According to PET-OMat-S (machine-learned potential), ZrNbN2 in P4/mmm (-1% uniaxial strain along [001]) has an E_strain of 1.740 meV per atom and a stress along the uniaxial loading direction (positive for tension) of -5.013 GPa.

According to DFT-PBE, BaSrZr2O6 in I-42m, tetragonal has a computed energy band gap of 3.60 eV.

At the DFT-PBEsol level, TaNbTi2Si4 in Pmmm, orthorhombic (2.5 GPa) shows a DOS within ~0.2 eV of EF of 0.541 states/eV per atom.

At the PBE+D3(BJ) level, Cs2GeF6 in Fm-3m shows an E_f of -2.80 eV atom⁻¹.

According to DFT-PBE, HfSi3C4 in P3m1, trigonal (10 GPa) (remark: doubtful) has a conduction-band effective mass of 0.81 m0.

At the DFT-PBEsol level, AgInOS in P3m1, trigonal (1 GPa) shows a computed energy band gap of 0.00 eV.

At the DFT-PBE level, CoAgAl in P3m1, trigonal shows a net spin moment of 0.33 μ_B/atom.

At the DFT-PBE level, Lu3V2MnGe6 in Cmmm, orthorhombic shows an average volume per atom of 17.6 Å^3/atom.

According to DFT-PBEsol, B20 RuGe (remark: doubtful: the gap is so narrow that the bands may be crossed or inverted) has a computed energy band gap of 0.14 eV. As measured, it has a band gap of 0.15 eV (B20 cubic, ceramic, electrical resistivity).

According to GFN1-xTB (tight binding), SnSi2Ge3 in Imm2, orthorhombic has a θD^el of 315.5 K.

At the r²SCAN+rVV10 level, HfSiO4 in C2 (at 4 GPa) shows a hole effective mass (harmonic mean over directions) of 2.922 m0.

At the DFT-PBEsol level, InAlSb2 in Cm, monoclinic (+1.5% biaxial strain parallel to (010)) shows an average volume per atom of 32.5 Å^3/atom.